DFT results

DFT (PBEsol) predicts that a sheet of SnO has an electron affinity χ of 3.0 eV.
DFT (PBEsol) gives Cu2CsBr3 [No. 63] (at the lattice parameters of CsCu2Cl3) an average nearest-neighbor distance of 2.599 Å and a Br-site bond distance averaged over the first neighbor shell of 2.459 Å.
r²SCAN+D3(BJ) predicts that Sn3ZnO4 [No. 25] has a density of 5.919 g/cm^3, an average nearest-neighbor distance of 2.096 Å, an a-axis length of 3.781 Å, a unit-cell edge length b of 7.613 Å, a c lattice constant of 4.731 Å and a mean distance between the zinc site and the 4 closest atoms of 1.998 Å.
DFT (PBEsol) gives In2Au3Pd2Ge3 [No. 10] a formation energy from the elements of -0.1 eV per atom.
In the lab, Cu (Fm-3m) shows a shear modulus of 46 GPa (fcc), a Young's modulus of 120 GPa (fcc), a C11 of 168.4 GPa (single crystal, 300 K) and a C12 of 121 GPa (single crystal, 300 K). DFT (r2SCAN) predicts that fcc Cu has a total density of states (TDOS) at E_F of 0.286 states/eV per atom, an average v_F of 11.43 10⁵ m/s, a modulus of rigidity (Hill average) of 57.71 GPa, a Young's modulus E in the Hill approximation of 154.9 GPa, an elastic constant C11 of 202.2 GPa and an elastic constant C12 of 144.9 GPa.
rev-vdW-DF2 gives ZnSnGe2O4 [Cm] an electron effective mass of 0.40 m0.
DFT (LDA) predicts that zincblende GeC [No. 216] (under biaxial strain of +3% in the (001) plane, other dimensions fixed) has a direction-averaged optical dielectric constant of 8.384, a mean long-wavelength refractive index of 2.896 and a birefringence (n_e − n_o) of -0.048.
PET-OMat-S (machine-learned potential) gives AgNaCl2 [No. 164] a compression modulus of 31 GPa.
rigid-ion Morse (force field) gives MgZnO2 [P-4m2] (-1.6% biaxial strain in the (110) plane) a volume per atom of 12 A^3/atom.
When ZnY (Pm-3m) is measured, the melting point is 1378 K (differential thermal analysis). DFT (PBEsol) gives CsCl-type ZnY a N(E) within ~0.2 eV of E_F of 1.142 states/eV per atom, an average v_F of 2.914 10⁵ m/s and a melting temperature T_m of 1326 K.
PET-OMat-S (machine-learned potential) predicts that Mn2FeCo [Immm] (+2.4% biaxial strain in the (001) plane) has a strain energy E_s of 10.16 meV/atom and an average of the two in-plane principal stresses (tension taken as positive) of 5.449 GPa.
hybrid DFT (HSE06) gives a sheet of InAlO3 (on the lattice of GaAlO3) (remark: doubtful) an ionization energy of 9.7 eV.
PET-MAD-S 1.6 (machine-learned potential) predicts that Hg3Cd3Se2Te4 [No. 156] has a formation energy from the elements of -0.4 eV per atom.
DFT (PBE) predicts that ScAl4BN6 [P3m1] has an electron effective mass of 0.76 m0.
Experimentally, unstrained Cu2O (Pn-3m) has a volume of 12.96 Å³/atom (diffraction). RPBE predicts that cuprite Cu2O (+1.6% isotropic strain within the (001) plane) has a volume per atom of 14 A^3/atom.
Experiment gives NbN (hexagonal) a Young's modulus of 480 GPa. Experiment gives NbN (phase not stated) a shear modulus of 156 GPa (isotropic average). DFT (r2SCAN) gives NbN [No. 109] a modulus of rigidity (Hill average) of 245.2 GPa, a Young's modulus E in the Hill approximation of 590.2 GPa, an elastic constant C11 of 726.7 GPa, an elastic constant C12 of 152.3 GPa and an elastic constant C13 of 146.8 GPa.